{"compound": "hexagonal TiBaS3", "space_group": "P63/mmc, No. 194", "system": "+1% uniaxial strain along [1-100], other dimensions held", "method": "SevenNet-0+D3(BJ) (machine-learned potential)", "energy difference ΔE with respect to the unstrained lattice [meV per atom]": 0.552, "tension-positive uniaxial stress [GPa]": 0.776}
{"compound": "CaLiN", "space_group": "Pnma, No. 62", "system": "+2% biaxial strain in the (001) plane, other dimensions held", "method": "vdW-DF", "theoretical energy gap [eV]": 1.39}
{"compound": "Co4GeSi3", "space_group": "Pm", "method": "DFT (PBE)", "remark": "doubtful: it includes the strain energy of another functional's geometry", "E_form [eV/atom]": -0.38}
{"compound": "Nb3Hf2N5", "space_group": "R-3m, No. 166", "method": "DFT (PBEsol)", "density of electronic states g(E) within roughly 0.2 eV on either side of the Fermi level [states/eV per atom]": 0.399}
{"compound": "Mo3NbN4", "space_group": "P2/m, No. 10", "method": "rSCAN", "density of electronic states g(E) within roughly 0.2 eV on either side of the Fermi level [states/eV per atom]": 0.471}
{"compound": "ordered In0.5Al0.5Sb", "space_group": "P-4m2, No. 115", "system": "at 8 GPa", "method": "DFT (PBE)", "remark": "without LO-TO splitting", "ω_max(Γ) [cm^-1]": 344}
{"compound": "CuAl2", "space_group": "P-3m1, No. 164", "method": "DFT (PBEsol)", "V/N [A^3/atom]": 14.4, "experiment": "CuAl2 (I4/mcm): volume = 14.96 Å³/atom (diffraction)"}
{"compound": "TaNb2C3", "space_group": "Immm", "method": "DFT (PBE)", "V/N [A^3/atom]": 11.4}
{"compound": "GeSiO4", "space_group": "Imm2", "method": "PBEsol+U", "theoretical lowest direct bandgap [eV]": 4.239}
{"compound": "ordered Si0.5Ge0.5", "space_group": "P-6m2, No. 187", "system": "+1.6% biaxial strain in the (0001) plane", "method": "DFT (PBE)", "energy difference ΔE with respect to the unstrained lattice [meV per atom]": 6.488, "average of the two in-plane principal stresses (tension taken as positive) [GPa]": 2.854}
{"compound": "Au3Li2F6", "space_group": "C2/m, No. 12", "method": "DFT (PBEsol)", "remark": "doubtful: it relaxed to a cell whose proportions differ from the given one's by over 8%", "theoretical energy gap [eV]": 0.00}
{"compound": "SnSe", "system": "sheet", "method": "SCAN", "electron affinity [eV]": 3.33}
{"compound": "TiSO5", "space_group": "Pnma, No. 62", "method": "DFT (PBE)", "lattice parameter a [Å]": 11.21, "cell parameter along the b axis [Å]": 5.310, "unit-cell parameter c [Å]": 6.657, "theoretical density [g cm⁻³]": 2.680, "mean nearest-neighbour (NN) spacing [Å]": 1.572, "experiment": "a = 10.953, b = 5.152, c = 6.426 Å (298 K, diffraction, on the paper's own axes); TiSO5 (phase not stated): density = 2.96 g/cm³"}
{"compound": "InScPI", "space_group": "P4mm", "method": "optB88-vdW", "V/N [A^3/atom]": 30.7}
{"compound": "Al4Ni3Co", "space_group": "R3, No. 146", "method": "DFT (PBE)", "theoretical density [g cm⁻³]": 5.759, "mean nearest-neighbour (NN) spacing [Å]": 2.411, "lattice parameter a [Å]": 6.542, "unit-cell parameter c [Å]": 8.004, "average Al-site bond length (13 nearest neighbors) [Å]": 2.655}
{"compound": "ScYCe2O6", "space_group": "P3m1, No. 156", "method": "DFT (PBEsol)", "magnetic moment [μB per atom]": 0.20}